ordered W₀.₅Mo₀.₅Te₂ (P-3m1, #164), (0001) biaxial strain, ε = +2% | HSE06@PBE | calculated band gap: 1.0 eV
MgZn2Se3 (P3m1) | PBE | calculated band gap: 1.5 eV
TiSiO4 (F-43m), on the lattice of ZrSiO4 | PBE | bulk modulus: 63 GPa
ordered AlAs₀.₇₅Sb₀.₂₅ (Cm, #8) | SevenNet-l3i5+D3(BJ) (machine-learned potential) | elastic Debye temperature: 301.1 K
TaWMo₂ intermetallic (P2/m, #10) | PET-OMAD-S (machine-learned potential) | lowest optical phonon at the zone centre (negative if imaginary): 135.1 cm⁻¹
potassium lithium sulfide (K₅LiS₆) (Amm2, #38) | HSE06@PBE | calculated band gap: 2.4 eV
magnesium phosphide (Mg₃P₂) (P-3m1, #164) | HSE06 | calculated smallest direct gap: 2.616 eV; vs measured: Mg3P2 (Ia-3): band gap = 1.6 eV (approximate value)
paraelectric hexagonal YMnO₃ (P6₃/mmc, #194) | PBE | largest spin moment on one atom: 3.612 μB; vs measured: YMnO3 (hexagonal, P63cm): ordered moment = 2.9 μB (for Mn, 30 K, neutron powder diffraction)
cubic BaTiO3 (Pm-3m) | WC | electron effective mass: 0.56 electron masses; vs measured: BaTiO3 (P4mm): electron mass = 6.5 m_e (n-type)
GdRu₂ intermetallic (Fd-3m, #227) | PBEsol (remark: not the ground state) | largest spin moment on one atom: 6.792 μB
cassiterite (SnO₂), [001] axis strained by +2%, remaining dimensions unchanged | r2SCAN | calculated smallest direct gap: 1.292 eV; vs measured: unstrained SnO2 (rutile, P42/mnm): band gap = 3.7 eV
GeSi₂N₄ (P2₁/m, #11) | HSE06@PBE | calculated band gap: 5.2 eV